{"formula": "CFLaN2", "sg": "Cmcm", "xc": "sX-LDA", "computed band-gap energy [eV]": 3.63}
{"formula": "Ca3Hf2ZrAs6", "sg": "C2/m", "xc": "DFT-PBEsol", "electronic DOS in a window of about ±0.4 eV centered on the Fermi energy [states/eV per atom]": 0.178}
{"formula": "ordered MgSe0.5Te0.5", "sg": "R-3m", "case": "(11-20) facet, 8.0-Å-thick slab", "xc": "PBEsol+D4", "E_vac − E_CBM [eV]": 3.86}
{"formula": "Ta5Ti2", "sg": "I4/mmm", "case": "neutral titanium vacancy, Ta-rich environment, 35 atoms per supercell", "xc": "PET-OMat-S (machine-learned potential)", "remark": "doubtful: the cell's symmetry or starting geometry may have kept it from a lower structure", "defect formation enthalpy ΔHf [eV]": 1.33}
{"formula": "Al5CuMn4", "sg": "P4/mmm", "xc": "DFT-r2SCAN", "wavenumber of the lowest-lying optical phonon at the Brillouin zone centre (negative if imaginary) [cm^-1]": 86.27}
{"formula": "CCo4Fe2Ge2", "sg": "I4/mmm", "xc": "DFT-PBEsol", "electronic DOS in a window of about ±0.2 eV centered on the Fermi energy [states/eV per atom]": 0.846, "arithmetic mean of the Voigt and Reuss shear moduli [GPa]": 134.1, "aggregate Young's modulus Y (VRH) [GPa]": 343.3, "elastic modulus C11 [GPa]": 450.2, "elastic modulus C12 [GPa]": 160.9, "elastic modulus C13 [GPa]": 170.1}
{"formula": "AlPt4Si3Sr2", "sg": "C222", "case": "strontium-site europium, substituted fraction x = 1/6", "xc": "DFT-PBEsol", "electronic DOS in a window of about ±0.4 eV centered on the Fermi energy [states/eV per atom]": 0.748, "spin polarization near the Fermi level [%]": 27.54, "net spin magnetic moment per cell [μ_B]": 6.811, "highest spin moment of any atom [μ_B]": 6.667}
{"formula": "MgSc4Y5", "sg": "P4/mmm", "xc": "DFT-r2SCAN", "remark": "doubtful: it includes the strain energy of another functional's geometry", "formation energy per atom [eV/atom]": 0.06}
{"formula": "Cd2HgSe2Te", "sg": "P3m1", "case": "(11-20) facet, 4.4-Å-thick slab", "xc": "DFT-PBEsol", "E_vac − E_VBM [eV]": 5.44}
{"formula": "Ta2NbAl9", "sg": "I4/mmm", "xc": "vdW-DF", "electronic DOS in a window of about ±0.4 eV centered on the Fermi energy [states/eV per atom]": 0.175}
{"formula": "Ag2Cl6PbSn", "sg": "R3", "case": "chlorine-site iodine (site 1 of 2), substituted fraction x = 1/24", "xc": "TM", "remark": "doubtful: it includes the strain energy of another functional's geometry", "substitution energy E_sub [eV]": 0.60}
{"formula": "AlB3N4", "sg": "P-43m", "case": "neutral Al vacancy, 64-atom cell", "xc": "DFT-PBEsol", "net spin magnetic moment per cell [μ_B]": 3, "highest spin moment of any atom [μ_B]": 0.449}
{"formula": "MoSi4Ta7", "sg": "C2", "case": "intermediate pair", "xc": "DFT-PBEsol", "electronic DOS in a window of about ±0.4 eV centered on the Fermi energy [states/eV per atom]": 0.628, "defect–defect interaction energy (negative if attractive) [eV]": -0.053}
{"formula": "MgCdSn4O6", "sg": "Cm", "xc": "r2SCAN+D3(BJ)", "a [Å]": 9.854, "b [Å]": 5.417, "length of lattice vector c [Å]": 8.270}
{"formula": "ordered Ba0.8Ca0.2F2", "sg": "I4/m", "case": "(101) facet, 10.2-Å-thick slab", "xc": "HISS+SOC", "computed direct band gap [eV]": 8.342}
{"formula": "ordered W0.4Mo0.6S2", "sg": "Cm", "case": "sheet, 1L", "observed": "W0.4Mo0.6S2 (alloy, P63/mmc): optical gap = 1.83 eV (film, 5.2 nm, A exciton peak in optical transmission)", "xc": "HSE06+D3(BJ)", "computed direct band gap [eV]": 2.235}